First-principles data

| crystal | symmetry | case | method | remark | result | experiment |
|---|---|---|---|---|---|---|
| As1 Cu1 Pd1 Sb1 Sr1 | No. 129 | - | r2SCAN meta-GGA | doubtful | density of electronic states g(E) within roughly 0.2 eV on either side of the Fermi level 0.382 states/eV per atom | - |
| Br1 Lu3 O4 | No. 123 | - | r2SCAN meta-GGA | doubtful | mh* (harmonic average over directions) 1.175 m0 | - |
| C4H10F4GeS2 | No. 14 | P = 3 GPa | HSE06+D3(BJ) | - | computed smallest valence-to-conduction band gap at the same k-point 6.076 eV | - |
| Y4CoRhPd | P2/m | - | GGA-PBEsol | - | Debye temperature ΘD from the average sound velocity 264.2 K | - |
| Ga3 Y1 | No. 139 | - | GGA-PBEsol | doubtful: the cell is unstable against strain in DFT | C11 130.2 GPa; C12 43.00 GPa; C13 57.43 GPa; C33 130.7 GPa; C44 55.71 GPa | - |
| Co1 Nb1 Pt1 Ru1 | No. 47 | ε_biax = +1.5% in the (001) plane | BEEF-vdW | - | density of electronic states g(E) within roughly 0.2 eV on either side of the Fermi level 0.852 states/eV per atom; mean Fermi speed 3.343 10⁵ m/s; energy difference ΔE with respect to the unstrained lattice 8.054 meV/atom; average in-plane stress (tensile positive) 5.865 GPa | - |
| ordered Cs2AuP0.5As0.5 | No. 38 | - | HSE06 hybrid DFT | - | computed band gap 1.46 eV | - |
| Al2 Ga4 P1 Sb5 | No. 156 | [1-100] axis strained uniaxially by +2.25% | SevenNet-0 (machine-learned potential) | - | energy difference ΔE with respect to the unstrained lattice 2.195 meV/atom; uniaxial stress σ (positive in tension) 1.100 GPa | - |
| CuPt-ordered Ga2PAs | R3m | at 1 GPa | GFN1-xTB (tight binding) | - | atomic volume 22.8 Å^3/atom | - |
| CsBiTe2 | R3m | - | evGW0@PBEsol | - | computed band gap 1.71 eV | - |
| BaSiSe3 | C2/m | - | HSE06 hybrid DFT | - | computed band gap 3.11 eV | - |
| body-centered cubic Sr | - | ε_biax = -0.75% in the (111) plane | DFT-LDA | - | atomic volume 47.0 Å^3/atom | unstrained Sr (Fm-3m): volume = 56.32 Å³/atom (diffraction) |
| Rh3 Ru5 | No. 229 | - | HISS | - | density of electronic states g(E) within roughly 0.2 eV on either side of the Fermi level 0.399 states/eV per atom; spin polarisation in the vicinity of the Fermi level -56.28 %; max. atomic spin moment ms 2.658 μB | - |
| F4 In2 Sn1 | No. 139 | - | DFT-LDA | - | atomic volume 17.0 Å^3/atom | - |
| Ge1 Ni3 Pd3 Si5 | No. 99 | - | SevenNet-l3i5 (machine-learned potential) | doubtful: it relaxed to a cell whose proportions differ from the given one's by over 8% | min. optical phonon freq. at Γ (imag. as negative) 43.61 cm⁻¹ | - |
| Cl4 Si1 | No. 217 | P = 2 GPa | SevenNet-l3i5+D3(BJ) (machine-learned potential) | - | atomic volume 27.3 Å^3/atom | - |